When Au4 Mg1 Ti1 in Cmmm is calculated with MACE-MPA-0 (machine-learned potential), the V/N is 17.4 Å3/atom.

When Mo6 Nb1 W3 in P21/m is calculated with PET-OMAD-S (machine-learned potential), the V/N is 15.6 Å3/atom.

We ran r2SCAN on tetrataenite (FeNi) and found that its V/N is 11.2 Å3/atom. Experimentally, FeNi (P4/mmm) has a volume of 11.49 Å³/atom (diffraction).

When As4 B2 Ga1 In1 in P1 is calculated with r2SCAN, the V/N is 19.0 Å3/atom.

When In4 S1 Te3 in Fmm2 is calculated with HISS, the V/N is 31.5 Å3/atom.

We ran PBEsol on platinum diselenide (PtSe2) in Pnma and found that its V/N is 19.9 Å3/atom. Experiment gives PtSe2 (P-3m1) a volume of 20.18 Å³/atom (diffraction).

When Al3 Ru1 in P42/mnm is calculated with r2SCAN, the V/N is 17.2 Å3/atom.

When Li1 Mn3 Pt4 Sn4 in P-43m is calculated with HSE12s, the V/N is 20.4 Å3/atom.

When Co4 Ni2 Pd3 Pt3 in P1 is calculated with SevenNet-l3i5 (machine-learned potential), the V/N is 13.4 Å3/atom.

When CoNi2Al2 in R-3m is calculated with MACE-MPA-0 (machine-learned potential), the V/N is 12.1 Å3/atom.

We ran PBEsol on TiRh3 in P63/mmc and found that its V/N is 13.8 Å3/atom. In the lab, TiRh3 (Pm-3m) shows a volume of 13.96 Å³/atom (diffraction).

We ran PBEsol on HfMn4P2 in P42/mnm and found that its V/N is 11.8 Å3/atom.

We ran PET-MAD-S 1.6 (machine-learned potential) on Sc10BC in C2/m and found that its V/N is 22.1 Å3/atom.

When Mg1 Ni1 Ti1 in P4/nmm is calculated with PET-OMat-S (machine-learned potential), the V/N is 15.9 Å3/atom.

We ran r2SCAN on Cu2 Ga12 La1 Sr1 in I4/mmm and found that its V/N is 18.7 Å3/atom.

We ran SevenNet-l3i5 (machine-learned potential) on Al3 In1 P2 Sb2 in P3m1 and found that its V/N is 26.7 Å3/atom.

When Ni5 S1 Se1 Si1 in Cmcm is calculated with rev-vdW-DF2, the V/N is 13.6 Å3/atom.

When Pd5 Pt1 in C2/m is calculated with MACE-MPA-0 (machine-learned potential), the V/N is 15.5 Å3/atom.

When Pd4AgHg2 in Immm is calculated with SevenNet-l3i5 (machine-learned potential), the V/N is 17.3 Å3/atom.

When Co2 Fe1 Ni2 Pt3 in P4mm is calculated with PBEsol, the V/N is 12.4 Å3/atom.

We ran PET-OMat-S (machine-learned potential) on Pb1 Pd2 Sc2 in P4/mbm and found that its V/N is 19.9 Å3/atom.

When O16 Pt4 S1 Se3 in Imm2 is calculated with HSE06, the V/N is 11.9 Å3/atom.

When Al5N4P in Imm2 is calculated with PET-OMat-S (machine-learned potential), the V/N is 12.1 Å3/atom.

We ran r2SCAN on Bi4 Ir4 S3 Te1 in R3 and found that its V/N is 20.8 Å3/atom.